DFT results

Cu5Si in P-62m | hybrid DFT (HSE06) (remark: without LO-TO splitting) | ω_max(Γ) 277 cm^-1
CsAgHfF6 in P312, [1-100]–[11-20] shear strain: +4.5% | PET-OMat-S (machine-learned potential) (remark: without LO-TO splitting) | ω_max(Γ) 559 cm^-1
cubic BaSi2, (001)-plane biaxial strain: +2.4%, cell clamped out of plane | PET-OMat-S (machine-learned potential) (remark: without LO-TO splitting) | ω_max(Γ) 305 cm^-1 [lab value: BaSi2 (orthorhombic, Pnma): highest zone-centre phonon 486 cm⁻¹ (film, Raman microscopy)]
Pb2SeTe in R-3m | CHGNet 0.3.0 (machine-learned potential) (remark: without LO-TO splitting) | ω_max(Γ) 107 cm^-1
Li2LaAlO4 in I-42m, +0.8% biaxial strain parallel to (110) | DFT (r2SCAN) (remark: without LO-TO splitting) | ω_max(Γ) 693 cm^-1
Cd2B in P-3m1 | DFT (LDA) (remark: without LO-TO splitting) | ω_max(Γ) 571 cm^-1
Ga4BNP4 in R3m | DFT-PBEsol (remark: without LO-TO splitting) | ω_max(Γ) 714 cm^-1
Cu2ZnSiS2Se2 in Fmm2, -2% biaxial strain in the (001) plane | MACE-MPA-0 (machine-learned potential) (remark: without LO-TO splitting) | ω_max(Γ) 429 cm^-1
Mg2PtPd in P4/mmm | HSE12s (remark: without LO-TO splitting) | ω_max(Γ) 320 cm^-1
Ru2Al3 in I4/mmm, [100]–[001] shear strain: +2.25% | DFT (r2SCAN) (remark: without LO-TO splitting) | ω_max(Γ) 418 cm^-1
RuRhCdSn in F-43m | DFT (r2SCAN) (remark: without LO-TO splitting) | ω_max(Γ) 194 cm^-1
layered hexagonal MgMoN2, under uniaxial strain of -2% in the [0001] direction | DFT-PBEsol (remark: without LO-TO splitting) | ω_max(Γ) 799 cm^-1
L12 Pt3In, under uniaxial strain of +2.4% in the [001] direction | DFT (r2SCAN) (remark: without LO-TO splitting) | ω_max(Γ) 180 cm^-1
delafossite ScCuO2 in R-3m, +1.5% biaxial strain parallel to (11-20) | hybrid DFT (HSE06) (remark: without LO-TO splitting) | ω_max(Γ) 674 cm^-1
Ga5N2P2As in R3m, constrained to the Al5N2P2As lattice | DFT (r2SCAN) (remark: without LO-TO splitting) | ω_max(Γ) 643 cm^-1
TeO3 in R-3c, under uniaxial strain of +1.5% in the [0001] direction | DFT (r2SCAN) (remark: without LO-TO splitting) | ω_max(Γ) 849 cm^-1
KGeNO in Pmmn | MACE-MPA-0 (machine-learned potential) (remark: without LO-TO splitting) | ω_max(Γ) 611 cm^-1
Zr3W2 in I4/mmm, constrained to the Ta3W2 lattice | PET-OMat-S (machine-learned potential) (remark: without LO-TO splitting) | ω_max(Γ) 234 cm^-1
Mg3V2O8 in Cmce, +0.5% biaxial strain in the (100) plane | DFT-PBEsol (remark: without LO-TO splitting) | ω_max(Γ) 909 cm^-1
Zn2HfTiO6 in R3 | hybrid DFT (HSE06) (remark: without LO-TO splitting) | ω_max(Γ) 778 cm^-1
InAu2Sb in R-3m, under uniaxial strain of +2.4% in the [1-100] direction | PET-OMat-S (machine-learned potential) (remark: without LO-TO splitting) | ω_max(Γ) 103 cm^-1
chalcopyrite CuInSe2 in I-42d, +2.4% biaxial strain in the (110) plane | DFT (r2SCAN) (remark: without LO-TO splitting) | ω_max(Γ) 203 cm^-1 [lab value: unstrained CuInSe2 (I-42d): highest zone-centre phonon 212 cm⁻¹ (unpolarised far-infrared reflectivity)]
Ba2CdTe2F2 in P-4m2, constrained to the Ba2ZnTe2F2 lattice | hybrid DFT (HSE06) (remark: without LO-TO splitting) | ω_max(Γ) 266 cm^-1
HfPt5 in Cmmm | hybrid DFT (HSE06) (remark: without LO-TO splitting) | ω_max(Γ) 176 cm^-1